Calculated properties

crystal & space group & system & method & remark & result & lab value \\
\hline
ilmenite-type CoTiO$_3$ & - & cell and ions relaxed in r2SCAN+U & r²SCAN+U with independent particles and r²SCAN+U's gap & - & high-frequency relative permittivity 5.67 & electronic permittivity = 5.18 (ilmenite, single crystal, in the basal plane, 300 K, far-infrared reflectivity fit) \\
double perovskite Ba2CoO6W & - & - & HSE06 & - & spin moment per Co atom 2.67 μB & ordered moment = 2 μB (cubic double perovskite, rock-salt ordered, powder, for Co, 2 K, neutron diffraction) \\
P-phase NaNbO3 & Pbcm & - & HSEsol & - & lattice constant a 5.454 angstrom; lattice constant b 5.522 angstrom; c-axis length 15.357 angstrom & a = 3.915 Å (perovskite, on the paper's own axes) \\
antifluorite Na2Se & Fm-3m & - & r²SCANh & - & formation energy -1.29 eV atom⁻¹ & formation enthalpy = -341.4 kJ/mol, or -1.179 eV/atom (298 K) \\
K2S & Fm-3m & - & r²SCANh & - & calculated E$_g$^dir 3.50 eV & - \\
chalcostibite CuSbS$_2$ & - & - & r2SCAN & without LO-TO splitting & ω$_{max}$(Γ) 340 cm^-1 & CuSbS2 (orthorhombic chalcostibite, Pnma): highest zone-centre phonon = 332 cm⁻¹ (film, Raman spectroscopy) \\
ω-WB$_2$ & - & - & HSE06+D3 & - & elastic tensor component C$_{33}$ 816 GPa; elastic tensor component C$_{44}$ 275 GPa; elastic tensor component C$_{66}$ 263 GPa & - \\
1T-TiS2 & P-3m1 & - & HSE06+D3 & - & formation energy -1.47 eV atom⁻¹ & formation enthalpy = -407.1 kJ/mol, or -1.406 eV/atom (hexagonal, 298 K) \\
cubic SrF2 & Fm-3m & on the r2SCAN structure & LC-ωPBE & - & calculated electronic band gap 14.61 eV & - \\
B2 RhAl & #221 & - & BEEF-vdW & - & formation energy -1.08 eV atom⁻¹ & formation enthalpy = -212.7 kJ/mol (powder, direct synthesis calorimetry) \\
C15 RbBi$_2$ & - & - & optB86b-vdW & - & cell volume per atom 36.3 Å³/atom & - \\
MgNb$_2$O$_6$ & #60 & using the r2SCAN-rVV10 relaxed structure & r2SCAN & of the electrons alone, at long wavelengths & refr. index 2.14; birefringence 0.201 & - \\